Simulation summary

HLE17 predicts that trigonal KLiPtF₆ (space group #149) has a computed band-gap energy of 3.1 eV.
RPA@r²SCAN predicts that Ru2AlP (space group P4/mmm) has an E_form of -0.5 eV atom⁻¹.
r²SCAN+rVV10 gives Pt2Mo-type MoNi₂ an E_form of 0.0 eV atom⁻¹.
PET-OMat-S (machine-learned potential) gives hexagonal Ba₂Ga₃Si (space group #191) a cell volume per atom of 28 Å3/atom.
r2SCAN meta-GGA gives Ba3CaS4 (space group Cmmm) an E_form of -2.4 eV atom⁻¹.
HSE06 hybrid DFT gives Zr2MoAu (space group Fm-3m) (+3% biaxial strain in the (001) plane, other dimensions held) a DOS within ~0.2 eV of E_F of 0.770 states/eV per atom, an average electron speed at the Fermi level of 3.862 10⁵ m/s, an E_strain of 34.27 meV/atom and an average in-plane stress (tensile positive) of 9.055 GPa.
DFT (PBEsol) gives trigonal CrTaAs₂ (space group #164) an E_form of -0.3 eV atom⁻¹.
optB88-vdW gives Ruddlesden-Popper Ba2SnO4 (space group I4/mmm) a cell volume per atom of 17 Å3/atom. In the lab, Ba2SnO4 (I4/mmm) shows a volume of 16.17 Å³/atom (diffraction).
HSE06 hybrid DFT predicts that cubic RuPdGaAl (space group #216) has a computed band-gap energy of 0.0 eV.
MACE-MPA-0 (machine-learned potential) predicts that rhombohedral Au₂SnSb (space group #160) has an E_form of -0.1 eV atom⁻¹.
HSE06 hybrid DFT gives hexagonal MgTiAu₂ (space group #194) (remark: doubtful: it includes the strain energy of another functional's geometry) an E_form of -0.4 eV atom⁻¹.
HSE06 hybrid DFT predicts that CaZn2AlSi (space group Imm2) (remark: without LO-TO splitting) has an ω_max(Γ) of 365 1/cm.
vdW-DF2 predicts that BaRaCaSO6 (space group F-43m) has a cell volume per atom of 14 Å3/atom.
HSE06 hybrid DFT gives cubic AgCr₄NiTe₈ (space group #216) (remark: doubtful) a magnetization M of 0.7 μ_B/atom.
rMS-RPBEl predicts that cubic palladium (space group #225) (+1.5% biaxial strain in the (111) plane, other dimensions held) has a (ρλ)_ab of 4.640 10⁻¹⁶ Ω m², a (ρλ)_c of 4.081 10⁻¹⁶ Ω m², an E_strain of 8.326 meV/atom and an average in-plane stress (tensile positive) of 5.660 GPa.
r2SCAN meta-GGA predicts that orthorhombic AlB₃P₂As₂ (space group #35) has a cell volume per atom of 15 Å3/atom.
r2SCAN meta-GGA gives trigonal Mn₂OsC₆As₆ (space group #162) a magnetization M of 0.7 μ_B/atom.
DFT (PBEsol) predicts that cubic titanium orthosilicate (space group #216) (+3% biaxial strain in the (001) plane, other dimensions held) has an E_strain of 25.60 meV/atom and an average in-plane stress (tensile positive) of 6.527 GPa.
r2SCAN meta-GGA predicts that cubic La₃CoSn (space group #221) (-1.6% biaxial strain in the (111) plane) (remark: without LO-TO splitting) has an ω_max(Γ) of 132 1/cm.
HSEsol gives CrB-type YGe (space group Cmcm) (-1.6% biaxial strain in the (001) plane) a lowest ω_opt(Γ) (< 0 if imaginary) of 120.6 1/cm.
PET-OMat-S (machine-learned potential) predicts that triclinic NaAlSnTe₃Se (space group #1) has an E_form of -0.5 eV atom⁻¹.
DFT (PBEsol) predicts that tetragonal InAl₄As₄Sb (space group #119) has an E_form of -0.3 eV atom⁻¹.
CAM-B3LYP gives tetragonal ZnHgS₂ (space group #122) an elastic modulus C44 of 39.58 GPa, a highest phonon frequency at q = 0 for the cell used in the calculation of 315.0 1/cm, a Poisson's ratio (Voigt–Reuss–Hill average) of 0.320, a longitudinal acoustic velocity (polycrystalline average) of 4.234 km s⁻¹, a v_t (polycrystal) of 2.177 km s⁻¹ and a θ_D from elastic constants of 255.7 K.
r²SCAN+D3(BJ) gives trigonal TiAs₂O₆F₂ (space group #164) (remark: doubtful) a hole effective mass (harmonic mean over directions) of 2.065 m_e.